| Compound | Space group | Case | Theory | Remark | Result | measured |
|---|---|---|---|---|---|---|
| fluorite-type Sn₂Pt | - | shear strain of +6.75% between the [110] and [001] directions | r2SCAN meta-GGA | - | ⟨dNN⟩ 2.752 angstrom; distance from platinum to the closest atom in its first coordination shell 2.752 angstrom; distance from Pt to its farthest first-shell neighbor 2.864 angstrom | - |
| ZrKCl₃ | P6₃/mmc | using the KTiCl₃ cell parameters | r2SCAN meta-GGA | - | ⟨dNN⟩ 2.764 angstrom; average distance from the Zr site to its 8 nearest neighbors 2.651 angstrom | - |
| Rh3Ni5 | I-4m2 | - | PET-OMat-S (machine-learned potential) | without LO-TO splitting | highest-frequency Γ mode without LO–TO splitting 249 1/cm | - |
| Cd₅SnS₂Se₄ | C2/m | - | DFT (PBEsol) | - | N(E) within ~0.4 eV of EF 0.100 states/eV per atom | - |
| Cu₂PtMn | P4/mmm | - | HSE06 hybrid DFT | - | magnetic moment 1.19 μB/atom | - |
| Ga7P5Sb2 | R3m | - | SevenNet-l3i5 (machine-learned potential) | - | stiffness matrix element C44 28.86 GPa; isotropic Poisson ratio (VRH) 0.284; estimated Vickers hardness (empirical correlation) 4.775 GPa; speed of sound (longitudinal, polycrystalline) 4.803 km s⁻¹; transverse wave speed cT in a polycrystalline solid 2.638 km s⁻¹; elastic-constant Debye temperature TD 307.2 K | - |
| Sn₂Rh | Fm-3m | - | HSE06 hybrid DFT | - | V/N 21.0 Å^3/atom | Sn2Rh (I4/mcm): volume 19.37 Å³/atom (diffraction) |
| Hg₃Pb₂Te₅ | I-4m2 | - | TASK | - | calculated Eg 0.79 eV | - |
| RhCuCs₂F₆ | Fm-3m | - | PET-MAD-S 1.6 (machine-learned potential) | - | E_f -2.25 eV/atom | - |
| Al₃CoHf₂ | Cmmm | - | MACE-MPA-0 (machine-learned potential) | without LO-TO splitting | highest-frequency Γ mode without LO–TO splitting 328 1/cm | - |
| RhRuP | F-43m | - | PET-OMat-S (machine-learned potential) | - | speed of sound (longitudinal, polycrystalline) 6.081 km s⁻¹; transverse wave speed cT in a polycrystalline solid 2.833 km s⁻¹; elastic-constant Debye temperature TD 391.8 K | - |
| cubic Laves phase Co₂Zr | - | - | WC | - | V/N 13.2 Å^3/atom | volume 13.89 Å³/atom (diffraction) |
| B₈AsP₃Sb₄ | C2 | - | DFT (PBEsol) | - | V/N 14.7 Å^3/atom | - |
| C₆H₈N₂ | P2₁/c | - | r2SCAN+D3(BJ) | - | V/N 8.5 Å^3/atom | volume 9.54 Å³/atom (183 K, diffraction) |
| NiMn₄Nb₅ | P4/mmm | - | PET-OMat-S (machine-learned potential) | - | G_VRH 64.10 GPa; E_VRH 173.6 GPa; stiffness matrix element C11 325.1 GPa; stiffness matrix element C12 122.7 GPa; stiffness matrix element C13 151.0 GPa; stiffness matrix element C33 280.7 GPa | - |
| Ni₄PtFe₂ | Imm2 | - | EAM (force field) | - | G_VRH 57.06 GPa; E_VRH 153.8 GPa; isotropic Poisson ratio (VRH) 0.347; speed of sound (longitudinal, polycrystalline) 4.664 km s⁻¹; transverse wave speed cT in a polycrystalline solid 2.255 km s⁻¹; elastic-constant Debye temperature TD 334.8 K | - |
| ZrVCrN₃ | P3m1 | - | PET-OMat-S (machine-learned potential) | - | wavenumber of the lowest-lying optical phonon at the Brillouin zone centre (negative if imaginary) 111.6 1/cm | - |
| Ta₂C (tantalum hemicarbide) | Pnma | using the Mo₂C cell parameters | DFT (PBEsol) | - | spectral reflectance at 589 nm 47.63 %; real refractive index (589 nm) 3.584; optical extinction coefficient at a wavelength of 589 nm 2.522; real refractive index (193 nm) 2.219; optical extinction coefficient at a wavelength of 193 nm 2.121 | - |
| ZrNi7 | P-6m2 | - | MACE-MPA-0 (machine-learned potential) | - | E_f -0.14 eV/atom | - |
| AlCl₃ (aluminium chloride) | P2₁/c | under 8 GPa | evGW0@PBEsol | - | calculated Eg 6.52 eV | - |
| Nd2CuO4 | I4/mmm | - | r2SCAN meta-GGA | - | E_f -2.80 eV/atom | - |
| LaPtGaSi | Cmcm | - | DFT (PBEsol) | - | B0 111 GPa | - |
| Co8Pt3 | C2/m | - | EAM (force field) | - | G_VRH 54.29 GPa; E_VRH 149.3 GPa; isotropic Poisson ratio (VRH) 0.375; speed of sound (longitudinal, polycrystalline) 4.506 km s⁻¹; transverse wave speed cT in a polycrystalline solid 2.017 km s⁻¹; elastic-constant Debye temperature TD 296.3 K | - |
| mu-phase Fe₆Ta₇ | - | - | v2-sregTM | - | N(E) within ~0.4 eV of EF 0.940 states/eV per atom; near-EF spin polarization -8.62 %; maximum local spin moment 1.379 μ_B | - |
| InHgTeI | P3m1 | under biaxial strain of +0.8% in the (0001) plane | HSE06+D3 | - | lattice strain Δd/d0 of the (0001) planes -0.758 % | - |
| CrMo₃N₄ | R-3m | - | SevenNet-l3i5 (machine-learned potential) | without LO-TO splitting | highest-frequency Γ mode without LO–TO splitting 601 1/cm | - |
| Nb₂PbLi₂O₇ | I4/mmm | - | HSE06 hybrid DFT | - | calculated direct gap Eg,dir 3.645 eV | - |
| ZnAs₂Te | R3m | under biaxial strain of +1% in the (0001) plane | PET-MAD-S 1.6+D3(BJ) (machine-learned potential) | - | V/N 25.5 Å^3/atom | - |
| Mn7Pd9 | I4/mmm | +2.4% biaxial strain in the (110) plane | r2SCAN meta-GGA | not the ground state | N(E) within ~0.4 eV of EF 0.323 states/eV per atom; near-EF spin polarization -19.77 %; maximum local spin moment 4.159 μ_B | - |
| SnS2 | R-3m | +2.4% uniaxial strain along [1-100], other dimensions held | HSE06+D3 | - | calculated Eg 2.10 eV | unstrained SnS2 (2H polytype, hexagonal layered, P-3m1): band gap 2.25 eV (single crystal, 300 K, FTIR optical absorption) |
| Co₅NiGe₃ | P6₃/mcm | under 2 GPa | DFT-LDA | - | magnetic moment 0.10 μB/atom | - |
| Rh₂SrSiGe | Fmm2 | ordered Fmm2 structure | MACE-MPA-0 (machine-learned potential) | - | transverse wave speed cT in a polycrystalline solid 2.618 km s⁻¹; elastic-constant Debye temperature TD 323.7 K | - |